Simulation summary

crystal, symmetry, functional, remark, result, lab value
pyrite-type MgSe2, Pa-3, DFT-HSE06, -, calculated band-gap energy 2.7 eV, -
AlInCu2S4, #82, DFT-HSE06, -, calculated direct band gap 2.11 eV; calculated fundamental gap including spin–orbit effects 2.10 eV; ρ 4.11 g/cm³; decomposition energy (negative if stable) 3 meV atom⁻¹, -
β-TaLi3O4, -, DFT-HSE06, -, calculated band-gap energy 6.3 eV, smallest direct gap 4.85 eV (diffuse reflectance)
FeO, #15, DFT-HSE06, without scattering by spins, "phonon thermal conductivity along a at 300 K from the BTE with HSE06 force constants 8.09 W/(m·K); lattice thermal conductivity along the b axis at 300 K from the Boltzmann transport equation with HSE06 8.95 W/(m·K); lattice thermal conductivity along the c axis at 300 K (BTE, HSE06) 6.36 W/(m·K); average lattice thermal conductivity without isotope scattering at 300 K from the Boltzmann transport equation using HSE06 8.16 W/(m·K); maximum directional lattice thermal conductivity κ_lat at T = 300 K (BTE with HSE06 force constants) 9.39 W/(m·K)", "FeO (Fm-3m): thermal conductivity 2.3 W/(m K) (polycrystal, 298 K, laser flash)"